Computed values

C10H15Br2N3Zn [P-1] / r²SCAN / bandgap (r2SCAN, SOC not included) 2.54 eV
cubic TaMnRuSn [F-43m, no. 216] / r²SCAN / bandgap (r2SCAN, SOC not included) 0.17 eV
zircon-type NbBO4 / r²SCAN / bandgap (r2SCAN, SOC not included) 3.11 eV
rhombohedral Na2Pb(SeO4)2 [R-3m, no. 166] / r²SCAN / bandgap (r2SCAN, SOC not included) 4.04 eV
orthorhombic Ag2GeBr4 [Fdd2, no. 43] / r²SCAN / bandgap (r2SCAN, SOC not included) 2.36 eV
LiIO3 [Pna21] / r²SCAN / bandgap (r2SCAN, SOC not included) 4.26 eV; vs experiment: LiIO3 (P63): band gap = 4.43 eV (experimental indirect gap at room temperature)
Ca2CdAsP [Cmc21] / r²SCAN / bandgap (r2SCAN, SOC not included) 1.58 eV
monoclinic TlGeF3 [P2_1/m, no. 11] / r²SCAN / bandgap (r2SCAN, SOC not included) 3.44 eV
Sr2ZnAsP [Cmc21] / r²SCAN / bandgap (r2SCAN, SOC not included) 1.13 eV
Ta2Ru3Si2 [R3m] / r²SCAN / bandgap (r2SCAN, SOC not included) 0.44 eV
cubic Bi3In5O12 [Ia-3d, no. 230] / r²SCAN / bandgap (r2SCAN, SOC not included) 2.87 eV
Zr4O5N2 [P1] / r²SCAN / bandgap (r2SCAN, SOC not included) 2.55 eV
tetragonal Cs2RbCa2F7 [I4/mmm, no. 139] / r²SCAN / bandgap (r2SCAN, SOC not included) 7.13 eV
trigonal Cs2SF6 [P-3m1, no. 164] / r²SCAN / bandgap (r2SCAN, SOC not included) 3.97 eV
monoclinic RbNaHfS3 [C2/c, no. 15] / r²SCAN / bandgap (r2SCAN, SOC not included) 2.53 eV
KIn2Sn2Br7 [Imm2] / r²SCAN / bandgap (r2SCAN, SOC not included) 1.75 eV